Calculated properties

1. Y2C electride (R-3m), (11-20) surface, 8.9 Å film: r2SCAN near-Fermi-level density of states (DOS, window half-width ≈ 0.2 eV) 0.958 states/eV per atom
2. Ni3PdPt2Si3 (Amm2): SevenNet-l3i5 (machine-learned potential) formation energy per atom -0.56 eV per atom
3. ScPO4 (I-4), Pb substituting for Sc, 1 in 4: PET-OMat-S (machine-learned potential) substitution energy E_sub 7.43 eV
4. β-NbNO, (001) face, film thickness 5.1 Å: PBE0@PBE calculated band gap 3.76 eV; vs observed: NbNO (P21/c): optical gap 2.1 eV (at an unstated temperature, on a film)
5. Cd5SSe4 (Cm), Sb substituting for Cd (site 2 of 5), 1 in 15: PBEsol lattice parameter a 7.472 Å, lattice parameter b 4.248 Å, cell parameter along the c axis 17.84 Å, average distance from the dopant site to its 4 nearest neighbors 2.817 Å, ΔV/V (per-atom volumes) 1.652 %
6. rhombohedral LaFeO3 (R-3c): BLYP near-Fermi-level density of states (DOS, window half-width ≈ 0.4 eV) 0.572 states/eV per atom, near-E_F spin polarization -60.62 %, maximum local spin moment 2.692 μB; vs observed: LaFeO3 (Pnma): ordered moment 3.77 μB (powder, for Fe, time-of-flight neutron diffraction)
7. Nb4FeSi (P4/mcc): PBE lattice parameter a 6.165 Å, cell parameter along the c axis 5.090 Å
8. In2Ga3Sb5 (Cm), Va_Ga× (site 2 of 3), 30 atoms/cell: PBE (remark: doubtful: the moment doesn't fit the electron count, so bands are partly filled on this k-mesh) net spin magnetic moment per cell 1.186 μB, maximum local spin moment 0.084 μB